Benchmark for Rh2Se9Cl6 (I41/a)

### Volume
| source | value | notes |
|---|---|---|
| expt. | 25.97 Å³/atom | 297 K, diffraction |
| r²SCAN+rVV10 | 25.82 Å³/atom | calculated |